formula & symmetry & system & theory & remark & ω_max(Γ) [1/cm] & experiment \\
\hline
MgCu2In & P4/mmm & - & PET-OMat-S (machine-learned potential) & without LO-TO splitting & 256 & - \\
W2SnP & P4mm & - & HSEsol & without LO-TO splitting & 359 & - \\
CuPS3 & P42/mnm & at 6 GPa & DFT-PBEsol & without LO-TO splitting & 579 & - \\
MgLuNO & P4/mmm & - & PET-OMAD-S (machine-learned potential) & without LO-TO splitting & 515 & - \\
Mg3ZnSn2O8 & R-3m & - & DFT-r2SCAN & without LO-TO splitting & 721 & - \\
CrB-type yttrium monosilicide & Cmcm & -4.5% uniaxial strain along [010], other dimensions held & DFT-PBEsol & without LO-TO splitting & 378 & - \\
HfNb5Pd2 & Immm & -2% biaxial strain in the (100) plane & DFT-PBEsol & without LO-TO splitting & 235 & - \\
PbAg2SiS3Se & P1 & - & HISS & without LO-TO splitting & 526 & - \\
TiPtS2Se2 & P-3m1 & at 6 GPa & r2SCAN+D3(BJ) & without LO-TO splitting & 364 & - \\
Ga4B3P7 & R3m & - & PET-OMAD-S (machine-learned potential) & without LO-TO splitting & 712 & - \\
CoNi3Mn2 & P3m1 & - & DFT-r2SCAN & without LO-TO splitting & 289 & - \\
CaPtN & P4/mmm & - & DFT-PBEsol & without LO-TO splitting & 856 & - \\
ordered Mg0.2Cd0.4Zn0.4Te & R3m & - & DFT-PBEsol & without LO-TO splitting & 273 & - \\
MoNi2Al & P4/mmm & - & BEEF-vdW & without LO-TO splitting & 324 & - \\
Ga3AlBP5 & R3m & -2.25% uniaxial strain along [11-20] & PET-MAD-S 1.6+D3(BJ) (machine-learned potential) & without LO-TO splitting & 711 & - \\
WNi3 & Pm-3m & - & DFT-PBEsol & without LO-TO splitting & 238 & - \\
Hf4RhZn & P4/mmm & - & PET-MAD-S 1.6 (machine-learned potential) & without LO-TO splitting & 164 & - \\
Al2ZnGeO6 & R3 & on the lattice of Sc2ZnGeO6 & DFT-PBEsol & without LO-TO splitting & 581 & - \\
SrAg2Se2 & P-3m1 & - & SevenNet-0 (machine-learned potential) & without LO-TO splitting & 150 & - \\
iron thiochromite (FeCr2S4) & C2/m & at 3 GPa & DFT-PBEsol & without LO-TO splitting & 459 & FeCr2S4 (cubic spinel, Fd-3m) at ambient pressure: highest zone-centre phonon 380 cm⁻¹ (single crystal, FIR reflectivity) \\
HfPtPd2 & P4/mmm & - & DFT-r2SCAN & without LO-TO splitting & 200 & - \\
Sc2Te & P63mc & - & DFT-PBEsol & without LO-TO splitting & 239 & - \\
ordered Mg0.4Cd0.6S0.6Se0.4 & R3m & +3% biaxial strain in the (0001) plane & DFT-PBEsol & without LO-TO splitting & 346 & - \\
Sc4As3Se & Cmmm & on the lattice of Sc4Sb3Se & MACE-MPA-0 (machine-learned potential) & without LO-TO splitting & 203 & - \\
Tl3H2F & Immm & at 1.5 GPa & DFT-PBEsol & without LO-TO splitting & 601 & - \\
Rb2ZnO2 & I4/mmm & - & PET-OMat-S (machine-learned potential) & without LO-TO splitting & 726 & - \\
YCu2Si2 & I4/mmm & - & DFT-HSE06 & without LO-TO splitting & 459 & - \\
Mg2AuSn & P4/mmm & - & PET-MAD-S 1.6 (machine-learned potential) & without LO-TO splitting & 241 & - \\
ordered Zr0.5Ti0.5Ge & P2/m & - & DFT-HSE06 & without LO-TO splitting & 276 & - \\
ordered Ti0.5Hf0.5S0.5Se1.5 & P3m1 & at 1 GPa & rVV10 & without LO-TO splitting & 309 & - \\
Ba2TlAlO5 & Imma & - & DFT-r2SCAN & without LO-TO splitting & 779 & - \\
CdB2O4 & Cccm & +0.8% uniaxial strain along [100] & DFT-r2SCAN & without LO-TO splitting & 1219 & - \\